First-principles data

- B8 MgO: AM05 atomic volume 9.9 Å3/atom; vs measured: MgO (Fm-3m): volume 9.35 Å³/atom (300 K, diffraction)
- Tl₂PbICl₃ in Cm, no. 8: HSE06 formation energy from the elements -1.05 eV/atom
- ordered W₀.₂₅Mo₀.₇₅S₀.₂₅Se₁.₇₅ in P3m1, no. 156, at 1.5 GPa: r2SCAN+D3(BJ) calculated minimum direct energy gap 0.985 eV
- LuAuGe in P6₃mc, no. 186, +2% uniaxial strain along [1-100]: PET-OMAD-S (machine-learned potential) energy difference ΔE with respect to the unstrained lattice 2.349 meV per atom, axial stress under uniaxial loading (tensile positive) 1.916 GPa